1. orthorhombic Cd2BeSeTe2 in Imm2, (010) face, 8.5 Å slab: PET-MAD-S 1.6+D3(BJ) (machine-learned potential) surface energy 0.4 J/m2
2. orthorhombic ZnV2O6 (zinc vanadium oxide) in Amm2, (110) face, 7.4 Å slab: vdW-DF-cx calculated smallest direct gap 2.066 eV; vs experimental value: bulk ZnV2O6 (C2/m): smallest direct gap = 2.6 eV (powder, diffuse reflectance)
3. rhombohedral GeAs2Te4 in R-3m, Cl at the Ge position, site fraction 1/4: MACE-MPA-0 (machine-learned potential) (remark: doubtful: it includes the strain energy of another functional's geometry) substitution energy 0.1 eV
4. Y4Bi3 in I-43d: mBEEF density of states within about 0.4 eV of the Fermi level 0.923 states/eV per atom